First-principles data

Formula & Space group & System & observed & Theory & Remark & Atomic volume [Å³/atom] \\
\hline
CuInSe$_{2}$ (copper indium selenide) & R3m & - & CuInSe2 (I-42d): volume = 24.24 Å³/atom (diffraction) & PET-OMat-S (machine-learned potential) & - & 25 \\
La-Ir-Pt-Cd compound La$_{2}$Ir$_{5}$PtCd & Cm & at 20 GPa & - & PET-OMAD-S (machine-learned potential) & - & 17 \\
Al$_{3}$P$_{2}$As & P3m1 & at 1 GPa & - & PBEsol & - & 21 \\
Ti-Mn-Pd compound Ti$_{4}$MnPd$_{3}$ & P4/mmm & - & - & AM05 & - & 14 \\
VMn$_{2}$Ge (vanadium manganese germanide) & P4/mmm & (100) plane strained biaxially by +1.2% & - & OFR2 & doubtful & 12 \\
Zn$_{3}$Hg$_{3}$Se$_{4}$Te$_{2}$ & P3m1 & - & - & SevenNet-0 (machine-learned potential) & - & 29 \\
Ga2CS & P-4m2 & - & - & PET-OMat-S (machine-learned potential) & - & 16 \\
Sc-Au-Ga compound Sc$_{2}$AuGa$_{3}$ & P3m1 & - & - & r2SCAN & - & 18 \\